Simulation summary

| Formula | Space group | System | Functional | Remark | Result | measured |
|---|---|---|---|---|---|---|
| Pt2NiZn | I4/mmm | spins alternating (110) planes | HISS | - | density of states within about 0.4 eV of the Fermi level 0.216 states/eV per atom; largest spin moment on one atom 1.430 μB | - |
| Ba₂Li₆In intermetallic | P3̄m1, no. 164 | - | LDA | - | volume 26.3 Å³ per atom | - |
| K₂NaNF₆ | Fm3̄m, no. 225 | - | AK13 | - | electron effective mass 2.83 electron masses | - |
| BaSrBi4O12 | C2/m | +1.6% biaxial strain in the (001) plane | mBJ | - | calculated band gap 2.52 eV | - |
| Hg2Zn2STe3 | R3m | - | PBEsol | - | formation energy -0.25 eV per atom | - |
| zinc-blende aluminium nitride | - | at 12 GPa | LAK | - | volume 10.0 Å³ per atom | AlN (P63mc) at ambient pressure: volume = 10.43 Å³/atom (diffraction) |
| AgCu intermetallic | R3̄m, no. 166 | uniaxial strain ε = -0.75% along [0001] | SCAN+rVV10 | - | density of states within about 0.2 eV of the Fermi level 0.271 states/eV per atom; mean Fermi velocity 12.79 10⁵ m/s; energy relative to the unstrained cell 0.683 meV/atom; uniaxial stress, positive in tension -1.227 GPa | - |
| VN4 | P-1 | - | PBEsol | not the ground state | calculated band gap 0.00 eV | - |
| Hf₄TeS | P6̄m2, no. 187 | P6̄m2 atomic arrangement with 0% mixed pairs | r2SCAN | - | lattice constant a 3.463 Å; lattice constant c 12.33 Å; density 11.32 g/cm³; mean distance to the nearest neighbour 2.786 Å | - |
| BaNiCu₂ intermetallic | R3m, no. 160 | -1% (0001) biaxial strain | HSE06 | - | density of states within about 0.2 eV of the Fermi level 0.378 states/eV per atom; mean Fermi velocity 6.825 10⁵ m/s | - |
| Fe₅Ga₂Sn intermetallic | I4/mmm, no. 139 | - | PBEsol | - | calculated band gap 0.00 eV | - |
| Fe3N8 | R-3m | spins up-up-down | PBEsol+SOC | - | magnetic moment 0.10 μB per atom | - |
| lead monoselenide | P6₃mc, no. 186 | - | rev-vdW-DF2 | - | volume 32.0 Å³ per atom | PbSe (Fm-3m): volume = 28.71 Å³/atom (diffraction) |
| strontium lanthanum tin oxide SrLa₂SnO₆ | R3, no. 146 | +1% (0001) biaxial strain | mBJ | doubtful | hole mass (harmonic mean over directions) 2.005 m_e | - |
| MoSTe | Imma, no. 74 | - | r2SCAN | - | volume 20.7 Å³ per atom | - |
| chromium thiobromide | C2/m, no. 12 | - | HLE17 | - | largest spin moment on one atom 3.438 μB | CrSBr (orthorhombic FeOCl-type, Pmmn): ordered moment = 3.09 μB (for Cr, 1.8 K, neutron powder diffraction) |